Calculations on tetragonal SrMgSn2Al [I-4m2] with r²SCAN+SOC yield a calculated band gap of 0.0 eV.

With HSE06 hybrid DFT, we obtain for tetragonal Sr3Ga2O6 [I4/mmm] a lowest q = 0 optical phonon frequency ν_opt (minus sign if imaginary) of 84.70 1/cm.

Calculations on tetragonal LaYCuZn [P4mm] with WC yield an average volume per atom of 22 Å^3/atom.

Calculations on tetragonal La4Ru4Si3Ge [I4mm] (P = 1 GPa) with r2SCAN meta-GGA yield a lowest q = 0 optical phonon frequency ν_opt (minus sign if imaginary) of 84.88 1/cm.

Calculations on rhombohedral Au2In2PbSb [R3m] with SevenNet-l3i5 (machine-learned potential) (remark: without LO-TO splitting) yield a highest phonon wavenumber at q = 0 (without LO–TO splitting) of 113 1/cm.

With TM, we obtain for tetragonal CsK2OI [P4/mmm] an average volume per atom of 33 Å^3/atom.

With r2SCAN meta-GGA, we obtain for CuYGe [P63mc] (on the lattice of CuYSn) a lowest q = 0 optical phonon frequency ν_opt (minus sign if imaginary) of 76.48 1/cm.

With HSE06 hybrid DFT, we obtain for tetragonal CrCo2In [I4/mmm] an electronic density of states near the Fermi level (within about 0.4 eV) of 0.369 states/eV per atom, a near-EF spin polarization of 7.91 % and a largest local spin magnetic moment μ_spin of 3.733 Bohr magnetons.

With r2SCAN meta-GGA, we obtain for Mn2IrIn [F-43m] (remark: not the ground state) a formation enthalpy of -0.2 eV atom⁻¹.

Calculations on cubic MgHfIrAl [F-43m] with r2SCAN meta-GGA yield a largest normal-mode wavenumber at the simulation cell's Brillouin-zone center of 369.0 1/cm.

Calculations on tetragonal TiWZn4 [P4/mmm] with r2SCAN meta-GGA yield an electronic density of states near the Fermi level (within about 0.2 eV) of 0.349 states/eV per atom, a directionally averaged bare plasma frequency of 4.486 eV, a Drude plasma frequency for light polarized in the basal plane of 5.143 eV, an ωp ∥ c of 2.734 eV, a directionally averaged resistivity–mean free path product of 15.87 10⁻¹⁶ Ω m² and an ab-plane ρ × λ of 12.17 10⁻¹⁶ Ω m².

Calculations on alpha-VIr with r2SCAN meta-GGA yield an average volume per atom of 14 Å^3/atom. Experimentally, it has a volume of 13.67 Å³/atom (diffraction).

With Stillinger-Weber (force field), we obtain for CdZn3Se3Te [Cm] (+3% uniaxial strain along [001]) an E_strain of 5.850 meV per atom and a stress along the uniaxial loading direction (positive for tension) of 2.451 GPa.

Calculations on orthorhombic Ca2Cu2In [Immm] with r2SCAN meta-GGA yield a resistivity ρ at 300 K of 17 μΩ cm.

Calculations on β-SiC with DFT (PBEsol) (remark: without LO-TO splitting) yield a highest phonon wavenumber at q = 0 (without LO–TO splitting) of 789 1/cm. As measured, it has a highest zone-centre phonon of 797.5 cm⁻¹ (3C (zinc blende), 292 K, FTIR reflectance).

Calculations on rhombohedral Ag3AuSe2 [R32] (-2% [11-20] uniaxial strain) with DFT (PBEsol) yield an average volume per atom of 21 Å^3/atom. In experiments on unstrained Ag3AuSe2 (I4132), the volume is 20.62 Å³/atom (diffraction).

With r2SCAN meta-GGA, we obtain for monoclinic ScAlPAs [Cc] a calculated band gap of 1.6 eV.

With DFT (PBEsol), we obtain for tetragonal Sc2Si [P4/nmm] an average volume per atom of 20 Å^3/atom.

Calculations on tetragonal LuTi2Ga4 [I4/mmm] (+1.2% [001] uniaxial strain) with r2SCAN meta-GGA yield an average volume per atom of 17 Å^3/atom.

With optB86b-vdW, we obtain for In3Te4 [R-3m] an average volume per atom of 31 Å^3/atom.

With r2SCAN meta-GGA, we obtain for BaZrIr [P4/nmm] an electronic density of states near the Fermi level (within about 0.2 eV) of 0.923 states/eV per atom, a directionally averaged bare plasma frequency of 2.834 eV, a Drude plasma frequency for light polarized in the basal plane of 3.011 eV, a directionally averaged resistivity–mean free path product of 19.62 10⁻¹⁶ Ω m², an ab-plane ρ × λ of 17.88 10⁻¹⁶ Ω m² and a ρλ along the c-axis of 24.40 10⁻¹⁶ Ω m².

Calculations on alpha-Sn [Fd-3m] (+1% biaxial strain in the (110) plane, other dimensions held) with HSE06 hybrid DFT (remark: without LO-TO splitting) yield a highest phonon wavenumber at q = 0 (without LO–TO splitting) of 191 1/cm. Measurements on Sn (diamond cubic (alpha-Sn), Fd-3m) find a highest zone-centre phonon of 198 cm⁻¹ (film, 300 K, Raman spectroscopy).

With HISS, we obtain for Pt4Zn [I4/m] a calculated band gap of 0.0 eV.

With AM05, we obtain for monoclinic Sr4GeSeI2 [P2/m] an average volume per atom of 36 Å^3/atom.

Calculations on Hf2TiTe6 [C2/m] with LAK (remark: doubtful: it includes the strain energy of another functional's geometry) yield a formation enthalpy of -0.8 eV atom⁻¹.

Calculations on rhombohedral RbLi2Sb [R-3m] with HSE06 hybrid DFT yield a calculated band gap of 1.2 eV.

Calculations on BaIrRhO6 [P312] (+1% uniaxial strain along [0001]) with DFT (PBEsol) (remark: without LO-TO splitting) yield a highest phonon wavenumber at q = 0 (without LO–TO splitting) of 677 1/cm.

Calculations on NaAlH4 [Cmcm] (on the lattice of NaGaH4) with DD-RSH-CAM yield a calculated band gap of 8.0 eV.

Calculations on tetragonal Na2MgGeSe4 [I-4] (P = 1 GPa) with r2SCAN meta-GGA yield a calculated band gap of 2.4 eV.

Calculations on rhombohedral CaBa2Br6 [R-3m] with SOGGA (remark: doubtful: it includes the strain energy of another functional's geometry) yield a formation enthalpy of -2.2 eV atom⁻¹.

Calculations on trigonal In3Ga3Sb4As2 [P3m1] with optB88-vdW (remark: doubtful: it includes the strain energy of another functional's geometry) yield a formation enthalpy of -0.1 eV atom⁻¹.

With PET-OMAD-S (machine-learned potential), we obtain for tetragonal Cd2GeSiAs4 [I-4] a lowest q = 0 optical phonon frequency ν_opt (minus sign if imaginary) of 42.00 1/cm.